With r2SCAN, we obtain for GaScN₂ in P3m1 a theoretical direct band gap of 2.647 eV.
Calculations on cubic CsO₄Cl in F4̄3m (+3.6% (111) biaxial strain) with GW (G₀W₀@PBE) yield a theoretical direct band gap of 8.432 eV.
Calculations on Sc2GaAlO6 in P-6m2 with WC yield a theoretical direct band gap of 3.347 eV.
With GW (G₀W₀@PBE), we obtain for hexagonal BN (+2% uniaxial deformation along [112̄0]) a theoretical direct band gap of 5.039 eV. As measured, BN (hexagonal (h-BN), P63/mmc) has a smallest direct gap of 6.4 eV (film, 300 K, photocurrent spectroscopy).
With GW (G₀W₀@LDA), we obtain for HfSSe in P2/m (+1% uniaxial deformation along [001]) a theoretical direct band gap of 1.163 eV.
With PBE0@PBE, we obtain for K2TaNbO6 in Pm a theoretical direct band gap of 4.735 eV.
With HSE06, we obtain for In₂GeSiO₇ in Cm a theoretical direct band gap of 4.335 eV.
Calculations on Y₃AlO₆ in R3 (-1.2% uniaxial deformation along [112̄0]) with HSE06@PBE yield a theoretical direct band gap of 6.554 eV.
With PBE0@PBE, we obtain for CaSnO₂ in R3m (at the lattice parameters of BaSnO₂) a theoretical direct band gap of 3.618 eV.
With HSE06@PBE, we obtain for Ba₄Hf₃ZrS₁₂ in P1̄ (-1% uniaxial deformation along [001]) a theoretical direct band gap of 2.163 eV.
Calculations on an isolated sheet of InCl (at the lattice parameters of InBr) with RPBE yield a theoretical direct band gap of 3.047 eV.
Calculations on Ge₃Si₃N₈ in R3 (-0.5% uniaxial deformation along [0001]) with PBE yield a theoretical direct band gap of 2.929 eV.
Calculations on Pb₂TiSnO₆ in Pmm2 with HSEsol yield a theoretical direct band gap of 3.347 eV.
Calculations on TiSiO₄ in P2 (-1.5% uniaxial deformation along [001]) with HSE06 yield a theoretical direct band gap of 5.808 eV.
With PW91, we obtain for SrPbZr₂O₆ in Pmm2 a theoretical direct band gap of 3.423 eV.
Calculations on Ag2PbGeS4 in Ama2 with optB88-vdW yield a theoretical direct band gap of 1.491 eV. Experimentally, it has a band gap of 1.82 eV (absorption onset).
Calculations on InAlS₃ in R3c (+2% (0001) biaxial strain) with PBE0@PBE yield a theoretical direct band gap of 3.235 eV.
Calculations on InGaAl₆N₈ in Pm with HSE06@PBE yield a theoretical direct band gap of 3.771 eV.
With PBE0@PBE, we obtain for NaLiSe in F4̄3m (-2.25% biaxial strain parallel to (001), zero out-of-plane strain) a theoretical direct band gap of 4.191 eV.
Calculations on CdHgPCl in Pmm2 (+2.4% (010) biaxial strain) with HSE06@PBE yield a theoretical direct band gap of 1.843 eV.
Calculations on alpha-Sn₂P₂O₇ in P2₁/c with HSE06@PBE yield a theoretical direct band gap of 4.339 eV.
Calculations on tetragonal BaTiO3 in P4mm (+5.4% shear strain between [110] and [001]) with GW (G₀W₀@PBE) (remark: doubtful: the cells may differ in a second way, such as a distortion that only some of them made, so their differences needn't come from the stated change) yield a theoretical direct band gap of 4.115 eV. Experimentally, unstrained BaTiO3 (tetragonal, P4mm) has a smallest direct gap of 3.13 eV (single crystal, 298 K, from k^2 extrapolation, optical absorption edge).
Calculations on a sheet of GeI2 with HSE06@PBE yield a theoretical direct band gap of 3.217 eV.
Calculations on Pb₂ZrTiO₆ in P4/mmm (at the lattice parameters of Ba₂ZrTiO₆) with WC yield a theoretical direct band gap of 2.185 eV.